Calculated properties

Hf3ZrO8 [Pmm2], neutral Hf vacancy (site 2 of 2), 24-atom cell; DFT (r2SCAN); net spin moment of the cell: 4 μB; largest spin moment on one atom: 0.744 μB
Al₂Cu(110) [Immm, orthorhombic], d_slab = 9.0 Å; DFT (PBE); mean distance to the nearest neighbour: 2.670 Å; distance between the film's outermost nuclei: 6.861 Å; shortest distance between two atoms: 2.645 Å
CoPtNi₂Si₄ [P2₁/m, monoclinic]; DFT (PBEsol); volume: 12.6 Å³/atom
AgCd₂CCl [P4mm, tetragonal], phosphorus atom occupying a carbon lattice site, substituted fraction x = 1/8; DFT (PBE); lattice constant a: 4.689 Å; lattice constant c: 4.488 Å; mean distance from the doped site to its 6 nearest neighbours: 2.519 Å; change in volume per atom: 3.657 %
PbS (lead(II) sulfide) [I4/mmm, tetragonal], neutral lead vacancy, 32-atom supercell at +2.25% (001) epitaxial strain; DFT (PBE); mean outward shift of the defect site's first shell of neighbours: 0.108 Å; largest shift of a host atom: 0.144 Å
C54 titanium disilicide [Fddd, orthorhombic], hafnium atom occupying a titanium lattice site, substituted fraction x = 1/12; DFT (PBEsol); substitution energy: 0.37 eV
AlBN₂ [Pmc2₁, orthorhombic]; PBE0; computed widest gap near the Fermi level: 6.227 eV; computed gap between filled and empty levels: 6.227 eV
ScInGa₂O₆ [R3, rhombohedral]; DFT (PBE); volume: 11.3 Å³/atom
Cd₂Zn₃Se₄Te [Imm2, orthorhombic]; PET-MAD-S 1.6 (machine-learned potential); volume: 26.2 Å³/atom
Nb₃N₅ [Cmcm, orthorhombic]; DFT (PBE); volume: 12.9 Å³/atom
CaCd2As2 [P-3m1], (11-20) surface, 4.5 Å film; DFT (PBE); surface energy: 0.54 J/m2
InAlO3 [P63/mmc], neutral O vacancy (3-fold site), 30-atom cell; DFT (PBEsol); mean outward shift of the defect site's first shell of neighbours: 0.006 Å; largest shift of a host atom: 0.040 Å
Co₃NiB₂(110) [Fmm2, orthorhombic], d_slab = 3.6 Å; DFT (PBE); mean distance to the nearest neighbour: 1.957 Å; distance between the film's outermost nuclei: 2.446 Å; shortest distance between two atoms: 1.834 Å
sphalerite zinc(II) selenide(110), d_slab = 5.9 Å; DFT (PBE); computed smallest direct gap: 2.076 eV; vs experiment: bulk ZnSe (cubic, F-43m): band gap = 2.8 eV
NaAlGe [P4/nmm, tetragonal]; DFT (r2SCAN); density of states within about 0.2 eV of the Fermi level: 0.101 states/eV per atom
monoclinic Y2O3 [C2/m], neutral Y vacancy (site 2 of 3), 30-atom cell, O-rich; DFT (PBE); defect formation energy: 3.81 eV
NaFeO2 [C2/m], Ni substituting for Fe, 1 in 8; DFT (PBE); lattice constant a: 5.406 Å; lattice constant b: 2.985 Å; lattice constant c: 5.679 Å; mean distance from the doped site to its 6 nearest neighbours: 2.100 Å; change in volume per atom: -0.913 %
orthorhombic calcium zirconium oxide(100), d_slab = 11.6 Å; DFT (PBE); electron affinity: 2.18 eV
BaSrRu₂O₆ [Amm2, orthorhombic], neutral native ruthenium interstitial, 30-atom cell, μ_i = μ_i(pure element); DFT (LDA) (remark: doubtful: it includes the strain energy of another functional's geometry); defect formation energy: 2.56 eV
WRuO₄ [Cmmm, orthorhombic], nitrogen atom occupying an oxygen lattice site (next to 2 Ru and 1 W), 25% N-doped, -2% (010) epitaxial strain ({110} in tetragonal indexing); DFT (PBE) (remark: doubtful: the average over energy may be far from the value at the Fermi level itself, and can even change the other way); density of states within about 0.4 eV of the Fermi level: 0.462 states/eV per atom
CuAl2O4 [I41/amd]; DFT (PBEsol); largest spin moment on one atom: 0.628 μB
Cd4STe3 [Pmm2]; DFT (PBEsol); computed band gap: 0.51 eV
L10 NiFe, neutral oxygen interstitial, 32 atoms/cell; DFT (r2SCAN); density of states within about 0.4 eV of the Fermi level: 0.565 states/eV per atom; spin polarisation near the Fermi level: -52.90 %; largest spin moment on one atom: 2.904 μB
MoWS₄ [P6̄m2, hexagonal], -1% biaxial strain in the (0001) plane; DFT (LDA); computed widest gap near the Fermi level: 0.930 eV; computed gap between filled and empty levels: 0.930 eV; vs experiment: unstrained MoWS4 (alloy, P63/mmc): band gap = 1.4 eV (photoluminescence at ambient conditions)